## SnPb$_3$O$_4$ [No. 6], -2% biaxial strain in the (001) plane
DFT (LDA) results
volume per atom: 17.1 Å3/atom

## copper gallium sulfide (CuGaS$_2$) [No. 31]
PET-MAD-S 1.6 (machine-learned potential) results
volume per atom: 18.8 Å3/atom
experiment: CuGaS2 (I-42d): volume 18.72 Å³/atom (diffraction)

## Ir$_4$ScY [No. 216]
PET-OMat-S (machine-learned potential) results
volume per atom: 17.5 Å3/atom

## InGa2Al3Sb6 [Pm]
DFT (LDA) results
volume per atom: 29.3 Å3/atom

## TaTiSn$_2$O$_6$ [No. 25], -1% biaxial strain in the (001) plane
SevenNet-l3i5 (machine-learned potential) results
volume per atom: 13.2 Å3/atom

## SnSi$_7$ [No. 160]
GFN1-xTB (tight binding) results
volume per atom: 23.0 Å3/atom

## Co5Cu3 [P-6m2]
EAM (force field) results
volume per atom: 11.4 Å3/atom

## cubic chromium nitride
DFT (PBEsol) results
remark: not the ground state
volume per atom: 8.3 Å3/atom
experiment: volume 8.92 Å³/atom (diffraction)

## Cd$_2$EuPSb [No. 156]
DFT (PBEsol) results
volume per atom: 25.1 Å3/atom

## Al$_7$Co [No. 187]
PET-OMat-S (machine-learned potential) results
volume per atom: 15.4 Å3/atom

## zinc-blende gallium nitride [No. 216], -1.2% biaxial strain in the (001) plane
GFN1-xTB (tight binding) results
volume per atom: 12.8 Å3/atom
experiment: unstrained GaN (P63mc): volume 11.52 Å³/atom (diffraction)

## ScIn$_3$Cu$_4$O$_8$ [No. 12]
DFT (PBEsol) results
volume per atom: 13.4 Å3/atom

## TiV4Si3 [I4/mcm]
DFT (PBE) results
volume per atom: 13.4 Å3/atom

## CdPbTe$_2$ [No. 156]
DFT (PBE) results
volume per atom: 41.9 Å3/atom

## Ti3Al5 [Pmmm], -1.5% biaxial strain in the (001) plane
MACE-MPA-0 (machine-learned potential) results
volume per atom: 15.7 Å3/atom

## PbMg [No. 51]
DFT (PBE) results
volume per atom: 27.0 Å3/atom